Computed values

r2SCAN with the coupling to phonons gives Cu5As (space group Cmmm) a r2SCAN Sommerfeld coefficient of 5.68 mJ/(mol K²).
r2SCAN meta-GGA gives anti-ReO3 Cu3N a volume of 13.6 Å^3/atom. As measured, Cu3N (Pm-3m) has a volume of 13.87 Å³/atom (diffraction).
r2SCAN meta-GGA gives RbScO2 (space group R-3m) a net spin moment of 0.00 μ_B/atom.
DD-r2SCANH predicts that alpha-K2CO3 has an offset of the lowest direct gap above the band gap computed with DD-r²SCANH of 0.00 eV.
Boltzmann equation in the hybrid HSE06 predicts that Cd2SnSiN4 (space group Pmn21) has a relative coherence contribution to the lattice thermal conductivity at 300 K (BTE, HSE06) of 0.51 %, a κph anisotropy ratio (max/min, 300 K, HSE06-BTE) of 1.28, a HSE06 lattice thermal conductivity along the least conductive direction at 300 K of 19.5 W/mK, a mean frequency-normalised phonon linewidth at 300 K from HSE06 Boltzmann transport of 0.63 % and an average κL at 300 K (HSE06, BTE) of 22.71 W/mK.
r2SCAN meta-GGA gives Li2HgSiTe4 (space group I-42m) an enthalpy of formation of -0.54 eV/atom.
r2SCAN meta-GGA predicts that a HfZnAl2(111) slab (space group P4/mmm) has a surface energy γ of 1.66 J m⁻².
r2SCAN meta-GGA predicts that the (100) surface of ZrNbRh6 (space group Fm-3m) has a surface energy γ of 2.64 J m⁻².
Boltzmann equation in r2SCAN gives gamma-Ge3N4 (space group Fd-3m) a proportion of κL due to wave-like phonon tunnelling at 300 K (Boltzmann equation, r2SCAN) of 1.66 %, a max-to-min anisotropy ratio of the phonon thermal conductivity at 300 K from r²SCAN BTE calculations of 1.00, a smallest principal value of the lattice thermal conductivity tensor at 300 K calculated with the r²SCAN functional of 51.8 W/mK, a mean relative phonon linewidth at 300 K (BTE, r2SCAN) of 0.74 % and a mean κ_lat at T = 300 K obtained by solving the phonon Boltzmann equation with r2SCAN force constants of 51.81 W/mK.
r2SCAN meta-GGA gives Sr4RuO6 (space group R-3c) a phonon mean-free-path at a normalised accumulated thermal conductivity of 0.5 at 300 K (Peierls–Boltzmann equation, r²SCAN) of 27.3 nm and a r2SCAN BTE 4ph share of heat-carrying phonon scattering at T = 300 K of 5.0 %.
r2SCAN meta-GGA gives a Ba10Sb4O3(103) slab (space group I4/mmm) a vacuum work function of 2.25 eV.
r2SCAN meta-GGA predicts that Rb3InBi2 (space group Ibam) has a bulk modulus K of 11 GPa.
r2SCAN meta-GGA gives Sr3LuIrO6 (space group R-3c) a volume of 14.1 Å^3/atom.
r2SCAN meta-GGA gives Rb2Ce3O6 (space group C2/m) (remark: the magnetic order is undecided) a net spin moment of 0.18 μ_B/atom.
HSE06 hybrid DFT predicts that Ba4ZrO6 (space group R-3c) has a calculated minimum vertical gap between the valence and conduction bands of 4.58 eV.
Boltzmann transport at a constant relaxation time (r2SCAN's bands fitted to HSE06's, with spin-orbit coupling) gives MgBeSn2P4 (space group I-4) (temperature: 600, bands: hse06, doping: 19) a p-type Seebeck coefficient S (10¹⁹ cm⁻³, 600 K, CRTA) of 422 μV K⁻¹, a hole conductivity effective mass at 600 K and a carrier concentration of 10¹⁹ cm⁻³ of 0.56 mₑ, a Fermi surface complexity factor at a hole concentration of 10¹⁹ cm⁻³ and 600 K of 3.7, a p-type power factor maximised over carrier concentration at 600 K for a 10 fs scattering time of 41.8 μW/(cm K²), a maximum p-type power factor along the best axis at 600 K (τ = 10 fs) of 42.3 μW/(cm K²) and a best-to-worst-axis S²σ ratio at 600 K, at the hole concentration that maximizes the best-axis S²σ of 1.0.
r2SCAN+rVV10 predicts that an Y3Au4Zn2(122) slab (space group Amm2) has a surface energy γ of 1.40 J m⁻².
r2SCAN meta-GGA predicts that a Nb3SiN(130) slab (space group Cmcm) has a vacuum work function of 4.01 eV.
r2SCAN meta-GGA gives Hf2Pd2Au (space group Cmcm) a volume of 17.9 Å^3/atom.
DFT (PBEsol) gives La3ZrO (space group Pm-3m) a G of 33 GPa and a Young's modulus of 86 GPa.
r2SCANh gives Mg2GeSiN4 (space group Pmn21) a net spin moment of 0.00 μ_B/atom.
r2SCAN meta-GGA gives Sr3InIrO6 (space group R-3c) an enthalpy of formation of -2.33 eV/atom.
r2SCAN meta-GGA gives a Cr4AlB6 MAB phase(081) slab a vacuum work function of 4.90 eV.
HSE06 hybrid DFT gives Ba3Sr3As2N2 (space group P63/mmc) a calculated bandgap energy of 1.48 eV.
r2SCAN+rVV10 predicts that an InSn4Te5(10-14) slab (space group R-3m) has a surface energy γ of 0.39 J m⁻².
r2SCAN0 gives BaZnO2 (space group P3121) a calculated bandgap energy of 5.00 eV.
PET-MAD, anharmonic (SCPH), static frequency at 300 K, on a structure that the potential relaxed and DFT didn't gives CaBi4S7 (space group Cm) (temperature: 300) a static frequency of the lowest Γ-point optical phonon at 300 K from SCPH with a machine-learned potential of 17 cm⁻¹.
r2SCAN meta-GGA predicts that Sc2O (space group I41/amd) has a volume of 15.5 Å^3/atom.
r2SCAN meta-GGA gives MgAs2O6 (space group P-31m) an ε∞ (r2SCAN) of 3.45.
r2SCAN meta-GGA predicts that InV2O6 (space group C2/m) has a volume of 11.4 Å^3/atom.
Boltzmann equation in PET-OMat, on a structure that the potential relaxed and DFT didn't predicts that Gd6NiTe2 (space group P-62m) (temperature: 300) (remark: without scattering by electrons or spins; metallic, and in good metals electrons carry most of the heat; the lattice part leaves out scattering by electrons, so may be too high) has an average phonon thermal conductivity at 300 K from Boltzmann transport with an ML potential of 1.82 W/mK, a lattice thermal conductivity along the most conductive direction at 300 K from the Boltzmann transport equation with a machine-learned potential of 2.30 W/mK, a smallest principal value of the MLIP-based BTE lattice thermal conductivity tensor at 300 K of 1.57 W/mK, a highest-to-lowest directional ratio of lattice thermal conductivity κl at 300 K obtained by solving the BTE with a machine learning potential (MLP) of 1.46, a κL,avg (300 K, isotopically pure, BTE, MLIP) of 1.84 W/mK and an aa component of the lattice thermal conductivity tensor at 300 K (phonon Boltzmann equation, ML interatomic potential) of 1.57 W/mK.
r2SCAN meta-GGA predicts that AgZn2GaSe4 (space group I-42m) has a calculated minimum vertical gap between the valence and conduction bands of 1.27 eV.